Simulation summary

orthorhombic FeAl2Ge in No. 36 by r²SCAN => calculated electronic band gap 0.00 eV
orthorhombic BaB4O7 in No. 31 by HSE06 => calculated electronic band gap 8.73 eV
tetragonal AlF3 in No. 84 by HSE06 => calculated electronic band gap 9.36 eV; vs measured: AlF3 (R-3c): band gap = 11.0 eV (approximate value)
trigonal Sn5Te4 in No. 164 by r²SCAN+rVV10 => calculated electronic band gap 0.00 eV
Co3Si in Fm-3m by r²SCAN => calculated electronic band gap 0.00 eV; vs measured: Co3Si (phase not stated): band gap = 0 eV (metallic, no gap)
rhombohedral Mg2Sc3TiS8 in No. 166 by HSE06 => calculated electronic band gap 1.73 eV
orthorhombic Ca2Cu5Co4AuGe4O24 in No. 16 by HSE06 => calculated electronic band gap 1.38 eV
triclinic Cu3NiO4 in No. 2 by r²SCAN+U => calculated electronic band gap 0.45 eV
bixbyite Ti2O3 by r²SCANh => calculated electronic band gap 0.76 eV; vs measured: Ti2O3 (corundum, R-3c): band gap = 0.1 eV (earlier experiment)
trigonal CsFeMoO5 in No. 152 by HSE06 => calculated electronic band gap 4.24 eV
triclinic Ge4Se3S in No. 2 by r²SCAN+rVV10 => calculated electronic band gap 1.11 eV; vs measured: GeS0.25Se0.75 (alloy, Pnma): band gap = 1.27 eV (nanostructure, diffuse reflectance)
hexagonal Nb2MnCoSi2 in No. 189 by r²SCAN => calculated electronic band gap 0.00 eV